Simulation summary

Task: estimate the PET-MAD-S 1.6 (machine-learned potential) result for Hf_Zr in Zr2AuB2 (zirconium gold boride) (space group Cmmm, #65) (1/12 substitution).
Answer: substitution energy E_sub 0.06 eV

Q: What does r2SCAN+SOC give for Ti_Nb (next to 3 C and 3 N) in Zr3Nb2CN4 (space group Cm, #8) (1/6 substitution)?
A: The substitution energy E_sub is -1.04 eV.

Task: estimate the PBEsol result for Ge_Ga (site 1 of 2) in AgGa2Se4 (silver gallium selenide) (space group I-4, #82) (1/10 substitution).
Answer: lattice parameter a 5.589 Å, lattice constant c 10.80 Å, mean dopant–neighbour distance over the 4 closest atoms 2.397 Å and atomic volume change ΔΩ/Ω0 0.348 %

Task: estimate the LDA result for the (11-20) face of RbGeO6I (space group P312, #149) (t_film = 5.1 Å).
Answer: calculated energy gap 1.51 eV

Task: estimate the PBEsol result for neutral Si_Co in Fe3CoSi4 (iron cobalt silicide) (space group R3, #146) (periodic cell with 32 atoms).
Answer: greatest distance moved by any host atom 0.151 Å

Task: estimate the sX-LDA result for the (10-10) face of LiAuH2 (lithium gold hydride) (space group R-3m, #166) (t_film = 9.1 Å).
Answer: calculated smallest direct gap 1.218 eV

Task: estimate the BEEF-vdW result for Mn_Ta in 6H-Ba4Ta2O9 (space group P6_3/m, #176) (1/4 substitution).
Answer: substitution energy E_sub 5.78 eV

Q: What does PBEsol give for the Ca-La-Al compound Ca3LaAl8 (space group R3m, #160)?
A: The density of electronic states g(E) within roughly 0.4 eV on either side of the Fermi level is 0.530 states/eV per atom, the polycrystalline shear modulus in the Voigt-Reuss-Hill approximation is 42.98 GPa, the Young's modulus (Voigt–Reuss–Hill average) is 104.8 GPa, the elastic stiffness coefficient c11 is 117.9 GPa, the elastic stiffness coefficient c12 is 33.34 GPa and the elastic stiffness coefficient c13 is 34.01 GPa.

Q: What does PBEsol give for YSc5N6 (yttrium scandium nitride) (space group P2/m, #10)?
A: The ΔHf is -2.02 eV per atom.

Q: What does r²SCAN give for Ta substituting for W in WMo2Al (space group P42/mmc) (1 in 8)?
A: The lattice parameter a is 4.941 Å, the lattice constant c is 5.007 Å, the mean dopant–neighbour distance over the 14 closest atoms is 2.891 Å and the atomic volume change ΔΩ/Ω0 is 0.484 %.

Task: estimate the PBEsol result for Mn_Pb in pyrite-type PbO2 (1/8 substitution).
Answer: substitution energy E_sub -1.51 eV

Q: What does HSE06 give for the (010) face of Ga2Al3P4As (space group Imm2, #44) (t_film = 7.8 Å)?
A: The electron affinity is 4.03 eV.

Q: What does r²SCAN give for Ge_In (site 1 of 3) in Pt-In compound Pt3In2 (space group P6_3/mmc, #194) (1/16 substitution)?
A: The lattice parameter a is 5.610 Å, the lattice constant c is 13.76 Å, the mean dopant–neighbour distance over the 6 closest atoms is 2.607 Å and the atomic volume change ΔΩ/Ω0 is -0.593 %.

Task: estimate the PBEsol result for the (001) surface of Co5Ni2 (space group C2/m) (10.8 Å film).
Answer: density of electronic states g(E) within roughly 0.2 eV on either side of the Fermi level 1.043 states/eV per atom, spin polarization around the Fermi energy -70.38 % and largest single-site spin moment (m_max) 1.989 μ_B

Measurements on bulk LaTaN2O (alloy, Imma) find a band gap of 2.0 eV (optical measurement).
Q: What does optB88-vdW give for the (010) face of LaTaN2O (space group Pmc2_1, #26) (t_film = 11.3 Å)?
A: The calculated smallest direct gap is 1.693 eV.

Q: What does HSE12s give for the (10-10) face of PdNiGe (palladium nickel germanide) (space group P-62m, #189) (t_film = 21.5 Å)?
A: The calculated energy gap is 0.00 eV.

Q: What does PBEsol give for the (100) face of In2Te (indium telluride) (space group C2/m, #12) (t_film = 12.9 Å)?
A: The electron work function is 4.42 eV.

Q: What does LDA give for the (11-20) face of Sr2CN2F2 (space group P-3m1, #164) (t_film = 10.0 Å)?
A: The electron affinity is 1.51 eV.

Task: estimate the rVV10 result for an atomically thin sheet of MgMn2Cl6 (magnesium manganese chloride) (space group C2/m, #12) (layer count 1) (remark: not the ground state).
Answer: largest single-site spin moment (m_max) 4.491 μ_B

Q: What does r2SCAN+rVV10 give for the (100) face of Sc-Zr-Ni compound ScZr2Ni2 (space group P4/mbm, #127) (t_film = 10.9 Å)?
A: The E_surf is 1.98 J/m2.

Task: estimate the LDA result for the (11-20) face of Ag-Cu compound Ag6Cu (space group R-3, #148) (t_film = 11.2 Å).
Answer: electron work function 4.44 eV

Q: What does PET-MAD-S 1.6 (machine-learned potential) give for the (001) face of UWC2 (uranium tungsten carbide) (space group Pnma, #62) (t_film = 5.5 Å)?
A: The E_surf is 2.87 J/m2.

Q: What does r2SCAN+rVV10 give for Ni_S in SO3 (space group P2_1/c, #14) (1/8 substitution)?
A: The lattice parameter a is 6.045 Å, the unit-cell edge length b is 4.099 Å, the lattice constant c is 8.786 Å, the mean dopant–neighbour distance over the 2 closest atoms is 1.610 Å and the atomic volume change ΔΩ/Ω0 is 0.563 %.

Task: estimate the HISS result for an atomically thin sheet of Nb3TeCl7 (space group P-3m1, #164) (2-layer slab).
Answer: calculated smallest direct gap 2.014 eV and directionally averaged hole effective mass (harmonic mean) 3.096 mₑ

Task: estimate the N12 result for the Cr-Al compound Cr5Al (space group Cmmm, #65) (remark: doubtful: it includes the strain energy of another functional's geometry).
Answer: ΔHf -0.02 eV per atom

Q: What does r2SCAN+SOC give for the Cu-Sn-Pb compound Cu2Sn3Pb (space group Pn-3m, #224)?
A: The atomic volume is 22.8 A^3/atom.

Q: What does r²SCAN give for the (001) surface of PtBi2 (space group Pnnm) (10.4 Å film) (remark: doubtful)?
A: The density of electronic states g(E) within roughly 0.2 eV on either side of the Fermi level is 0.461 states/eV per atom.

Q: What does HSE06 give for neutral Sr_i in Sr2V2O7 (strontium vanadium oxide) (space group P-1, #2) (44-atom cell, chemical potentials of the pure elements)?
A: The formation energy E_f is -1.09 eV.

Task: estimate the r²SCAN result for the (110) face of Ru-Co-Cu compound RuCoCu2 (space group P4/mmm, #123) (t_film = 3.5 Å).
Answer: net magnetization 0.98 μB/atom

Q: What does PBEsol+DMFT give for P_S (site 4 of 4) in Zr2CoS4 (zirconium cobalt sulfide) (space group Cm, #8) (with 12.5% phosphorus)?
A: The largest lasting magnetic moment of any d shell in the paramagnetic regime is 1.523 μ_B and the largest instantaneous d-shell magnetic moment is 1.827 μ_B.

Task: estimate the PET-OMat-S (machine-learned potential) result for the Fe-Co compound FeCo2 (space group C2/m, #12).
Answer: atomic volume 11.3 A^3/atom

Task: estimate the PBEsol result for the (10-10) face of Lu-Pd-Al compound LuPdAl (space group P-62m, #189) (t_film = 6.2 Å) (remark: doubtful).
Answer: density of electronic states g(E) within roughly 0.2 eV on either side of the Fermi level 0.914 states/eV per atom